We ran GGA-PBEsol on ordered In₀.₅Al₀.₅Sb (P3m1, No. 156) and found that its vt (polycrystal) is 2.183 km/s and its θD^el is 228.8 K.
When diamond-cubic Ge (Fd-3m) is calculated with GFN1-xTB (tight binding), the vt (polycrystal) is 2.584 km/s and the θD^el is 296.1 K. In experiments on it, the transverse speed of sound is 3.26 km/s and the Debye temperature is 370 K (diamond).
We ran GGA-PBEsol on Al₃NPAs (Imm2, No. 44) and found that its vt (polycrystal) is 3.916 km/s and its θD^el is 505.3 K.
We ran rev-vdW-DF2 on AlGaPSb (Pmm2, No. 25) and found that its vt (polycrystal) is 2.955 km/s and its θD^el is 335.0 K.
We ran GGA-PBEsol on Mg₂CdBeS₄ (magnesium cadmium beryllium sulfide) (Cm, No. 8) and found that its vt (polycrystal) is 2.705 km/s and its θD^el is 329.6 K.
We ran GGA-PBE on AlInPAs (Pmm2, No. 25) and found that its vt (polycrystal) is 2.902 km/s and its θD^el is 329.8 K.
We ran PBE+D3 on Au (Fm-3m) and found that its vt (polycrystal) is 1.007 km/s and its θD^el is 132.3 K. In experiments on Au (Fm-3m), the transverse speed of sound is 1200 m/s, or 1.2 km/s (293 K, hard-drawn) and the Debye temperature is 165 K (fcc, 0 K, calorimetric).
We ran SevenNet-0 (machine-learned potential) on ordered InP₀.₃₇₅As₀.₆₂₅ (Pm, No. 6) (46% unlike-species pairs, Pm ordering) and found that its vt (polycrystal) is 1.989 km/s and its θD^el is 217.6 K.
When wurtzite GaAs (P6₃mc, No. 186) is calculated with PET-MAD-S 1.6 (machine-learned potential), the vt (polycrystal) is 2.768 km/s and the θD^el is 322.0 K. In the lab, GaAs (F-43m) shows a transverse speed of sound of 3.35 km/s (300 K). In the lab, GaAs (cubic, F-43m) shows a Debye temperature of 344 K.
When Ga2PAs (Pmn21) is calculated with r²SCAN, the vt (polycrystal) is 3.332 km/s and the θD^el is 395.5 K.
We ran GGA-PBEsol on GaSb (gallium antimonide) (cell parameters taken from InSb) and found that its vt (polycrystal) is 2.195 km/s and its θD^el is 218.0 K. Measurements on unstrained GaSb (zincblende, F-43m) find a Debye temperature of 269 K (calorimetric, low-temperature limit).
When CuAu-ordered In₀.₅Ga₀.₅Sb is calculated with MACE-MPA-0+D3(BJ) (machine-learned potential), the vt (polycrystal) is 1.917 km/s and the θD^el is 202.0 K.
We ran DFT-LDA on SiGe (Pmma) and found that its vt (polycrystal) is 3.886 km/s and its θD^el is 466.4 K.
We ran GGA-PBE on LiAgH₂ (lithium silver hydride) (Pmn2₁, No. 31) and found that its vt (polycrystal) is 2.209 km/s and its θD^el is 333.0 K.
We ran r²SCAN on ordered Sn₀.₁Si₀.₄Ge₀.₅ (I4̄m2, No. 119) and found that its vt (polycrystal) is 3.592 km/s and its θD^el is 417.6 K.
When In₆P₅As (C222, No. 21) is calculated with GGA-PBE, the vt (polycrystal) is 2.529 km/s and the θD^el is 279.8 K.
When rock-salt GaN (Fm-3m) is calculated with GGA-PBE, the vt (polycrystal) is 4.422 km/s and the θD^el is 682.2 K. Experiment gives GaN (P63mc) a transverse speed of sound of 4.444 km/s (single crystal, average of measured single-crystal elastic constants). Experiment gives GaN (wurtzite, P63mc) a Debye temperature of 600 K.
We ran PET-OMAD-S (machine-learned potential) on Sn₂Cd₂AsP₃ (Cm, No. 8) and found that its vt (polycrystal) is 2.313 km/s and its θD^el is 260.2 K.
When fcc Sc is calculated with r²SCAN, the vt (polycrystal) is 2.454 km/s and the θD^el is 280.5 K. In the lab, Sc (P63/mmc) shows a transverse speed of sound of 3.07 km/s (polycrystal, transducer transit time) and a Debye temperature of 360 K (low-temperature value).
When ordered InP₀.₅As₀.₅ (P4̄m2, No. 115) is calculated with GFN1-xTB (tight binding), the vt (polycrystal) is 1.836 km/s and the θD^el is 204.8 K.
When ordered AlSb₀.₈As₀.₂ (I4̄, No. 82) is calculated with r²SCAN, the vt (polycrystal) is 2.894 km/s and the θD^el is 315.2 K.
We ran SevenNet-0 (machine-learned potential) on LiNbS₂ (lithium niobium sulfide) (P3̄m1, No. 164) and found that its vt (polycrystal) is 2.650 km/s and its θD^el is 350.6 K.
We ran PW91 on ordered Si₀.₅Sn₀.₅ (P6₃mc, No. 186) and found that its vt (polycrystal) is 2.902 km/s and its θD^el is 314.1 K.
We ran PET-OMAD-S (machine-learned potential) on Sc₂GaAl₃N₆ (scandium gallium aluminum nitride) (P1̄, No. 2) and found that its vt (polycrystal) is 5.825 km/s and its θD^el is 903.2 K.